Compound, Symmetry, System, Functional, Remark, Result, measured
Ba3Lu2O7, I4/mmm, at 12 GPa, r²SCAN, -, change in cell volume -8.918 %, -
Bi2SSe2, C2/m, -, evGW0@r²SCAN, -, calculated VBM–CBM gap 1.5 eV, -
zinc nitride (Zn3N2), C2/m, -, optB86b-vdW, -, electronic density of states near the Fermi level (within about 0.4 eV) 0.034 states/eV per atom, -
Zr2Pt2S2Te3Se3, Cm, -, LDA, doubtful: it includes the strain energy of another functional's geometry, ΔE_mix vs. Pm ZrPtSSe3 and Pm ZrPtSTe3 13.40 meV/atom, -
indium(III) oxide (In2O3), P63/mmc, at 6 GPa, BLYP, -, average volume per atom 14 Å^3/atom, In2O3 (R-3c) at ambient pressure: volume 12.61 Å³/atom (diffraction)
AgBiO2, C2/m, -, HSE06, -, average volume per atom 19 Å^3/atom, -
RuRh2Ag, P3m1, -, PBEsol, -, lowest q = 0 optical phonon frequency ν_opt (minus sign if imaginary) 67.68 cm^-1, -
orthorhombic VIr, -, -, LDA, -, electronic density of states near the Fermi level (within about 0.2 eV) 0.675 states/eV per atom; average v_F 2.843 10⁵ m/s, -